According to DFT (PBEsol), Mg2ZrTiIr2Zn2 (P-4m2) has a single-crystal elastic constant C33 of 180.7 GPa, a single-crystal elastic constant C44 of 77.34 GPa, a ν (Hill average) of 0.342, a longitudinal wave velocity of the polycrystalline aggregate of 4.755 km/s, a transverse acoustic velocity vT in polycrystalline form of 2.331 km/s and an elastic Debye temperature θD of 311.1 K.

At the DFT (PBEsol) level, orthorhombic ordered Ta₁.₅Nb₀.₅WPt (Pmm2) shows a mean density of states in a window of roughly ±0.2 eV centred on EF of 0.792 states/eV per atom.

According to DFT-LDA, cubic Y₃GaO (Pm-3m) has a compression modulus of 100 GPa.

At the DFT-LDA level, tetragonal Fe₂NiPd (P4/nmm) shows an average volume per atom of 11.6 Å³ per atom.

According to rVV10, triclinic C₆Al₂Cl₁₀N₂S₄ (P-1) (at 1.5 GPa) has an average volume per atom of 20.0 Å³ per atom. As measured, C6Al2Cl10N2S4 (P-1) at ambient pressure has a volume of 22.63 Å³/atom (293 K, diffraction).

At the MACE-MPA-0 (machine-learned potential) level, tetragonal Sr₂RhMnN (P4/mmm) (remark: without LO-TO splitting) shows a maximum zone-center phonon frequency (no LO-TO splitting) of 458 cm^-1.

According to revPBE0, trigonal Rb₂KNb₃O₉ (P3m1) (at 12 GPa) has a calculated smallest direct gap of 4.472 eV and a 50th-percentile optical transition energy of 9.433 eV.

At the hybrid DFT (HSE06) level, rhombohedral Cu₅Ge (R32) shows a mean density of states in a window of roughly ±0.2 eV centred on EF of 0.226 states/eV per atom.

According to LAK, rhombohedral CsIn₄I₅ (R-3m) (remark: doubtful: it includes the strain energy of another functional's geometry) has a formation energy of -1.02 eV per atom.

At the rVV10 level, orthorhombic Al₂B₄N₃As₃ (Amm2) shows a calculated smallest direct gap of 0.928 eV.

According to hybrid DFT (HSE06), alpha-AgGaO₂ (+1.6% uniaxial strain along [0001], other dimensions held) has a calculated Eg of 1.92 eV. Experiment gives unstrained AgGaO2 (α, R-3m) a band gap of 2.4 eV.

According to PET-OMAD-S (machine-learned potential), trigonal TiMo₂Si₂C₅ (P3m1) has a single-crystal elastic constant C44 of 20.46 GPa and a ν (Hill average) of 0.381.

According to SCAN, tetragonal Cs₅AuO₂Se (P4/mmm) (remark: doubtful: it includes the strain energy of another functional's geometry) has a formation energy of -1.22 eV per atom.

At the DFT (PBEsol) level, cubic RbKZnSe (F-43m) (on the lattice of RbKZnTe) shows a compression modulus of 10 GPa.

According to DFT (r2SCAN), monoclinic Hf₂CoNi₃Si₄ (Cm) (+2.25% shear strain between [001] and [010]) has a mean density of states in a window of roughly ±0.2 eV centred on EF of 0.630 states/eV per atom, a strain energy per atom of 1.652 meV atom⁻¹ and a shear stress of 1.798 GPa.

According to r2SCAN+rVV10, SnS (P4/nmm) (started as Cmce) has a relative total energy (P4/nmm phase taken as zero) of -1.09 meV atom⁻¹.

According to DFT (PBEsol), orthorhombic Co₂Pd₂Si (Cmmm) has an average volume per atom of 13.2 Å³ per atom.

At the DFT (PBEsol) level, monoclinic ordered Rb₀.₅Li₀.₅HBrCl (C2) (+1.2% uniaxial strain along [010]) shows an effective mass of electrons of 0.41 m0.

At the DFT (r2SCAN) level, MgYPd (Pnma) shows an average volume per atom of 21.6 Å³ per atom.

At the DFT (PBEsol) level, cubic FeZn₆ (Fm-3m) (+3% biaxial strain in the (111) plane) shows an average volume per atom of 14.7 Å³ per atom.

According to MACE-MPA-0 (machine-learned potential), CaNi2GeSi (P4/nmm) has an average volume per atom of 15.9 Å³ per atom.

At the hybrid DFT (HSE06) level, YTiPt6 (P4/mmm) shows a compression modulus of 218 GPa.

At the DFT (r2SCAN) level, tetragonal La₄Ni₃O₈ (I4/mmm) shows a unit-cell parameter a of 3.934 Å, a cell length c of 26.24 Å, a theoretical density of 7.031 g/cm³, an average nearest-neighbor distance ⟨dNN⟩ of 2.143 Å, a minimum first-shell distance around Ni of 1.967 Å and a maximum distance from Ni to its first-shell neighbors of 1.967 Å. In the lab, it shows a = 3.963, c = 26.037 Å (15 K, neutron powder diffraction).

At the SevenNet-l3i5 (machine-learned potential) level, orthorhombic Fe₄Co₄PtNi (Amm2) shows a Hill shear modulus of 72.41 GPa, a Hill-averaged Young's modulus of 196.3 GPa, a ν (Hill average) of 0.355, a longitudinal wave velocity of the polycrystalline aggregate of 5.596 km/s, a transverse acoustic velocity vT in polycrystalline form of 2.651 km/s and an elastic Debye temperature θD of 393.5 K.

According to SevenNet-0 (machine-learned potential), tetragonal BeNa₂GeO₄ (I-4) (remark: without LO-TO splitting) has a maximum zone-center phonon frequency (no LO-TO splitting) of 759 cm^-1.

According to DFT-LDA, RbPtO6I (P-31m) (remark: doubtful: it includes the strain energy of another functional's geometry) has an energy per atom referenced to the P312 atomic arrangement of 141.7 meV atom⁻¹.

At the DFT-LDA level, tetragonal Li₂MgSnSe₄ (I-4) shows an effective mass of electrons of 0.27 m0.

According to DFT (PBEsol), tetragonal Mn₁₄CrCo (P4/mmm) (at 12 GPa) has an average volume per atom of 10.0 Å³ per atom.

According to r2SCAN+rVV10, trigonal Bi₂Se₃ (P31c) (+2% biaxial strain in the (10-10) plane) has an effective mass of electrons of 0.27 m0. In experiments on unstrained Bi2Se3 (trigonal, R-3m), the electron mass is 0.15 m_e (density-of-states).

According to DFT (r2SCAN), tetragonal Gd₂Ag₂In (P4/mbm) (on the lattice of Gd2Ni2In) has a mean density of states in a window of roughly ±0.2 eV centred on EF of 0.535 states/eV per atom, a spin polarization near EF of 0.60 % and a maximum site-projected spin moment of 7.186 μB.

At the vdW-DF2 level, NiGaSi2O6 (R3) (R3 order with 50% unlike pairs) (remark: doubtful: it includes the strain energy of another functional's geometry) shows a configurational energy relative to the ordered R3 structure containing 100% unlike pairs of -142.6 meV atom⁻¹.

At the OFR2 level, cubic Ti₂MoCo (Fm-3m) shows a formation energy of -0.26 eV per atom.